compound & symmetry & theory & remark & result & experimental value \\
\hline
La$_2$PdO$_4$ & P4/ncc, No. 130 & DFT (r2SCAN) & - & max. phonon frequency 566 cm^-1; highest LO phonon frequency at Γ 562 cm^-1; ⟨ω$_{ph}$⟩ 278 cm^-1; Debye temperature from the mean phonon frequency 533 K; maximum phonon gap width Δω$_{max}$ 19 cm^-1; vibrational zero-point energy 51.7 meV/atom & - \\
AgPdZr$_2$F$_{11}$ & C2/m, No. 12 & DFT (r2SCAN) & has imaginary modes & max. phonon frequency 646 cm^-1; highest LO phonon frequency at Γ 646 cm^-1 & - \\
beta-NaFeO2-type MgSnN$_2$ & - & DFT (r2SCAN) & - & max. phonon frequency 720 cm^-1; highest LO phonon frequency at Γ 720 cm^-1; ⟨ω$_{ph}$⟩ 392 cm^-1; Debye temperature from the mean phonon frequency 752 K; maximum phonon gap width Δω$_{max}$ 87 cm^-1; vibrational zero-point energy 72.9 meV/atom & - \\
La$_2$TeO$_6$ & P2$_1$2$_1$2$_1$, No. 19 & DFT (r2SCAN) & - & max. phonon frequency 726 cm^-1; highest LO phonon frequency at Γ 726 cm^-1; ⟨ω$_{ph}$⟩ 335 cm^-1; Debye temperature from the mean phonon frequency 643 K; maximum phonon gap width Δω$_{max}$ 22 cm^-1; vibrational zero-point energy 62.4 meV/atom & - \\
Cu$_2$FeSiS$_4$ & I$\bar{4}$2m, No. 121 & DFT (r2SCAN) & - & max. phonon frequency 513 cm^-1; highest LO phonon frequency at Γ 513 cm^-1; ⟨ω$_{ph}$⟩ 240 cm^-1; Debye temperature from the mean phonon frequency 461 K; maximum phonon gap width Δω$_{max}$ 107 cm^-1; vibrational zero-point energy 44.7 meV/atom & - \\
Dy$_2$Pd$_2$Cd & P4/mbm, No. 127 & DFT (r2SCAN) & - & max. phonon frequency 159 cm^-1; ⟨ω$_{ph}$⟩ 92 cm^-1; Debye temperature from the mean phonon frequency 176 K; maximum phonon gap width Δω$_{max}$ 20 cm^-1; vibrational zero-point energy 17.1 meV/atom; constant-volume specific heat (Cv, 298 K) 0.188 J/(g K) & - \\
NiCu$_3$ & Pm$\bar{3}$m, No. 221 & DFT (r2SCAN) & - & max. phonon frequency 278 cm^-1; ⟨ω$_{ph}$⟩ 185 cm^-1; Debye temperature from the mean phonon frequency 354 K; maximum phonon gap width Δω$_{max}$ 0 cm^-1; vibrational zero-point energy 34.3 meV/atom; constant-volume specific heat (Cv, 298 K) 0.373 J/(g K) & - \\
In$_7$AlP$_8$ & F$\bar{4}$3m, No. 216 & r²SCAN+rVV10 & - & max. phonon frequency 410 cm^-1; highest LO phonon frequency at Γ 398 cm^-1; ⟨ω$_{ph}$⟩ 219 cm^-1; Debye temperature from the mean phonon frequency 420 K; maximum phonon gap width Δω$_{max}$ 68 cm^-1; vibrational zero-point energy 40.8 meV/atom & - \\
Cr$_2$N & P$\bar{3}$1m, No. 162 & DFT (r2SCAN) & - & max. phonon frequency 625 cm^-1; ⟨ω$_{ph}$⟩ 341 cm^-1; Debye temperature from the mean phonon frequency 654 K; maximum phonon gap width Δω$_{max}$ 83 cm^-1; vibrational zero-point energy 63.4 meV/atom; constant-volume specific heat (Cv, 298 K) 0.498 J/(g K) & - \\
Sc$_3$Co$_2$Si$_3$ & Cmcm, No. 63 & DFT (r2SCAN) & - & max. phonon frequency 414 cm^-1; ⟨ω$_{ph}$⟩ 245 cm^-1; Debye temperature from the mean phonon frequency 471 K; maximum phonon gap width Δω$_{max}$ 29 cm^-1; vibrational zero-point energy 45.6 meV/atom; constant-volume specific heat (Cv, 298 K) 0.522 J/(g K) & - \\
Cu$_2$In$_2$SiS$_6$ & Cc, No. 9 & DFT (r2SCAN) & - & max. phonon frequency 591 cm^-1; highest LO phonon frequency at Γ 587 cm^-1; ⟨ω$_{ph}$⟩ 213 cm^-1; Debye temperature from the mean phonon frequency 410 K; maximum phonon gap width Δω$_{max}$ 92 cm^-1; vibrational zero-point energy 39.7 meV/atom & - \\
YZnF$_5$ & C2/c, No. 15 & DFT (r2SCAN) & - & max. phonon frequency 621 cm^-1; highest LO phonon frequency at Γ 621 cm^-1; ⟨ω$_{ph}$⟩ 249 cm^-1; Debye temperature from the mean phonon frequency 478 K; maximum phonon gap width Δω$_{max}$ 0 cm^-1; vibrational zero-point energy 46.3 meV/atom & - \\
PdBi & P6$_3$/mmc, No. 194 & DFT (r2SCAN) & - & max. phonon frequency 179 cm^-1; ⟨ω$_{ph}$⟩ 93 cm^-1; Debye temperature from the mean phonon frequency 179 K; maximum phonon gap width Δω$_{max}$ 0 cm^-1; vibrational zero-point energy 17.3 meV/atom; constant-volume specific heat (Cv, 298 K) 0.155 J/(g K) & PdBi (monoclinic alpha-PdBi, P21): Debye temperature 163 K (single crystal, calorimetric, heat capacity fit) \\
CsPd$_2$F$_5$ & Imma, No. 74 & DFT (r2SCAN) & - & max. phonon frequency 562 cm^-1; highest LO phonon frequency at Γ 562 cm^-1; ⟨ω$_{ph}$⟩ 225 cm^-1; Debye temperature from the mean phonon frequency 432 K; maximum phonon gap width Δω$_{max}$ 42 cm^-1; vibrational zero-point energy 41.9 meV/atom & - \\
Ca$_5$P$_8$ & C2/m, No. 12 & DFT (r2SCAN) & - & max. phonon frequency 497 cm^-1; highest LO phonon frequency at Γ 497 cm^-1; ⟨ω$_{ph}$⟩ 236 cm^-1; Debye temperature from the mean phonon frequency 452 K; maximum phonon gap width Δω$_{max}$ 49 cm^-1; vibrational zero-point energy 43.8 meV/atom & - \\
stannite Ag$_2$CdGeSe$_4$ & - & r²SCAN+rVV10 & has imaginary modes; may be too low, without LO-TO splitting & max. phonon frequency 283 cm^-1 & - \\